DFT results

According to PBEsol, Al1 Ni2 Sb1 Ti2 in R3m (+0.8% (0001) biaxial strain) has a lattice constant a of 4.099 Å, a lattice constant c of 19.94 Å, a density of 6.212 g/cm³, a mean distance to the nearest neighbour of 2.438 Å, a shortest distance from Ti to its first shell of neighbours of 2.351 Å and a longest distance from Ti to its first shell of neighbours of 2.951 Å.
According to PET-OMAD-S (machine-learned potential), Pb6 S1 Se2 Te3 in C2 has a volume of 30.5 Å³/atom.
According to PBEsol, Au1 Cu1 Ni4 Sn2 in R-3m (+3% (0001) biaxial strain) has a density of states within about 0.2 eV of the Fermi level of 0.540 states/eV per atom, an energy relative to the unstrained cell of 22.02 meV/atom and a mean in-plane stress, positive in tension of 8.453 GPa.
According to PBE, Cu2 In2 S1 Se3 in C2 (-0.8% [010] uniaxial strain) has a volume of 24.3 Å³/atom.
According to MACE-MPA-0 (machine-learned potential), Cr1 Hf3 N4 in Pm-3m has a lowest optical phonon at the zone centre (negative if imaginary) of 102.4 cm⁻¹.
According to PBE, rutile GeO2 in P42/mnm has a volume of 9.7 Å³/atom. In the lab, it shows a volume of 9.20 Å³/atom (diffraction).
At the HSE06@PBE level, K2AgSbS4 in Fddd shows a theoretical band gap of 2.72 eV.
According to vdW-DF-cx, CoAgP4 in P21/c has a volume of 15.0 Å³/atom.
At the PBE level, S3 Se1 W2 in P3m1 (remark: doubtful: it includes the strain energy of another functional's geometry) shows a formation energy of -0.79 eV/atom.
According to PBE, Cd1 Te2 Zn1 in I4/mcm has a formation energy of 0.04 eV/atom.
According to PBE+D3(BJ), B2 N1 P1 in Cmm2 has a mean electron effective mass of 0.42 m_e.
At the PBEsol level, Al1 Ga1 O3 in R3c shows a volume of 9.1 Å³/atom.